r2SCAN gives LaLuCd2 (space group Fm-3m) a crystallographic density D$_{x}$ of 8.12 g cm⁻³, an E$_{hull}$ (compound itself excluded from the hull) of 23 meV/atom, a cohesive energy per atom of 2.93 eV/atom and a total density of states (TDOS) at E$_{F}$ of 0.92 per eV per atom.

r²SCAN+rVV10 gives BaMgGe (barium magnesium germanide) (space group P4/nmm) a V/N of 28 A^3/atom. In the lab, it shows a volume of 28.42 Å³/atom (diffraction).

r²SCAN+rVV10 gives Ba$_{2}$CuSbF$_{2}$ (space group R3m) a magnetization M of 0.0 Bohr magnetons per atom.

r2SCAN gives the Sr-Ni-Hg compound Sr$_{4}$NiHg (space group F$\bar{4}$3m) (wavelength: 633, thickness: 10) a CIE 1976 colour parameter b* of 6, a C*$_{ab}$ of 8, a solar absorptance of a flat surface of 40 %, a daylight transmittance at a film thickness of 10 nm of 36 %, a width of the photon-energy interval showing hyperbolic behaviour of 0.00 eV and a reflectance contrast between polarisations at 633 nm of 0 points.

PBE gives KHfS2 (space group R-3m) (wavelength: 633, thickness: 10) a CIE 1976 colour parameter b* of -25, a C*$_{ab}$ of 25, a solar absorptance of a flat surface of 61 %, a daylight transmittance at a film thickness of 10 nm of 86 %, a width of the photon-energy interval showing hyperbolic behaviour of 1.17 eV and a reflectance contrast between polarisations at 633 nm of 19 points.

PET-OMAD, anharmonic (SCPH), static frequency at 300 K, on a structure that the potential relaxed and DFT didn't predicts that GeSi (space group P6$_{3}$mc) (temperature: 300) has a static frequency of the lowest Γ-point optical phonon at room temperature from SCPH with a machine-learned potential of 61 1/cm.

r2SCAN predicts that Ru2VGa (space group I4/mmm) has a V/N of 13 A^3/atom.

r2SCAN predicts that CaY$_{2}$Se$_{4}$ (calcium yttrium selenide) (space group I$\bar{4}$2d) has a magnetization M of 0.0 Bohr magnetons per atom.